DFT results

Measurements on PdTe2 (P-3m1) find a plasma energy of 4.5 eV (in the basal plane, 10 K, infrared reflectivity).
Task: estimate the r2SCAN, from the optical spectrum result for merenskyite (palladium ditelluride).
Answer: free-carrier plasma energy 5.64 eV

Task: estimate the HSE06 result for CuGa2AsSe2 (I-4m2).
Answer: calculated E_gap 0.89 eV

Q: What does Meep, on r2SCAN give for Sc6ZnTe2 (P-62m) (gap: HSE06, wavelength: 248, period: 100, width: 30, height: 225)?
A: The extinction ratio of the wire grid at 248 nm is 50.8 dB and the transmittance of the wire-grid polariser at a wavelength of 248 nm is 30 %.

Task: estimate the r2SCAN, for the best-conducting or the mean polarisation result for Sr2CuGa (R3m) (remark: above a zero of ε1 at 3.66 eV that is too damped to count).
Answer: lowest plasmon energy (best-conducting or mean polarization) 10.06 eV

Q: What does r2SCAN+rVV10 give for Ba4HfAs4 (P42/nmc)?
A: The crystal density is 5.42 g cm⁻³, the energy relative to competing phases is 21 meV per atom and the crystal binding energy relative to isolated atoms is 4.44 eV per atom.

Q: What does r2SCAN give for NaGd4S5 (I4/m) (temperature: 300)?
A: The Γ_4ph/Γ_total of heat-carrying phonons at 300 K (r2SCAN, BTE) is 15.0 % and the phonon mean free path at 50% cumulative lattice thermal conductivity at 300 K (BTE, r2SCAN) is 306.1 nm.

Task: estimate the r2SCAN result for ditantalum silicide (I4/mcm).
Answer: cell volume per atom 16.0 Å³/atom

Q: What does r2SCAN give for gamma-magnesium orthogermanate (no spin)?
A: The formation energy from the elements is -2.57 eV per atom.